Crystal & Symmetry & Case & Method & Remark & Result & lab value \\
\hline
4H-germanium & - & under biaxial strain of +3.6% in the (11-20) plane, other dimensions fixed & DFT-LDA & - & calculated bandgap 0.00 eV & - \\
Ba2SrLa3Ca6 & I4mm, no. 107 & - & vdW-DF3-opt1 & - & cell volume per atom 41.8 A^3/atom & - \\
ordered Mg0.5Cd0.5Pt & I4/mmm, no. 139 & - & r2SCAN meta-GGA & - & lowest zone-centre optic mode frequency (negative when imaginary) 104.2 cm⁻¹ & - \\
VMoSe3Te & P3m1, no. 156 & - & DFT-LDA & - & magnetic moment per atom 0.12 μB per atom & - \\
Rb3InH6 & Fm-3m & - & GGA-PBEsol & without LO-TO splitting & top zone-centre optical mode 1452 cm⁻¹ & - \\
dicobalt carbide (Co2C) & Pnnm, no. 58 & uniaxial [100] strain of +1.2% & HSE06 hybrid DFT & - & calculated bandgap 0.00 eV & - \\
Sr2PtZn & R3m, no. 160 & - & r2SCAN meta-GGA & - & density of states N(E) averaged over approximately EF ± 0.2 eV 0.548 states/eV per atom; ⟨vF⟩ 5.264 10⁵ m/s; Drude ħω_p (rms average over x, y and z) 3.808 eV; intraband plasma energy for polarisation parallel to the basal plane 3.885 eV; Drude plasma energy ħω_p along the c axis 3.651 eV; orientationally averaged ρλ figure of merit 20.73 10⁻¹⁶ Ω m² & - \\
ScZnIn2 & P4/mmm, no. 123 & - & AM05 & - & heat of formation -0.36 eV/atom & - \\
Sn2ZrS4Se2 & P3m1, no. 156 & - & MACE-MPA-0+D3(BJ) (machine-learned potential) & - & heat of formation -0.83 eV/atom & - \\
V4SnB2Se & P-6m2, no. 187 & constrained to the V4SnC2Se lattice & LDA+U & - & density of states N(E) averaged over approximately EF ± 0.2 eV 0.543 states/eV per atom & - \\
ordered CdPbS0.5Se1.5 & P3m1, no. 156 & - & M05-2X & - & calculated bandgap 3.75 eV & - \\
L12 MnPt3 & - & (111) in-plane biaxial strain of -1% & HSE06 hybrid DFT & - & density of states N(E) averaged over approximately EF ± 0.2 eV 0.449 states/eV per atom; spin polarisation near the Fermi level 18.60 %; highest spin magnetic moment among all atomic sites 4.248 μ_B & unstrained MnPt3 (Cu3Au type, Pm-3m): ordered moment 3.6 μB (for Mn, 77 K, neutron diffraction and magnetization) \\
TaN & P-62m & -0.8% biaxial strain in the (0001) plane & r2SCAN+D3(BJ)+SOC & - & density of states N(E) averaged over approximately EF ± 0.2 eV 0.085 states/eV per atom; energy relative to the unstrained structure 3.323 meV atom⁻¹; direction-averaged in-plane stress σip (positive for tension) -5.955 GPa & - \\
Nb3Ru & Fm-3m, no. 225 & under 10 GPa pressure & HISS & - & lowest zone-centre optic mode frequency (negative when imaginary) 220.7 cm⁻¹ & - \\
Mg3InSc4Ni2 & Amm2, no. 38 & - & r2SCAN+rVV10 & - & heat of formation -0.32 eV/atom & - \\
silver orthothiophosphate (Ag3PS4) & Pmn21, no. 31 & (100) in-plane biaxial strain of +1% & HSE06 hybrid DFT & - & calculated Eg^dir 2.214 eV & unstrained Ag3PS4 (Pmn21): band gap 2.43 eV (powder, diffuse reflectance) \\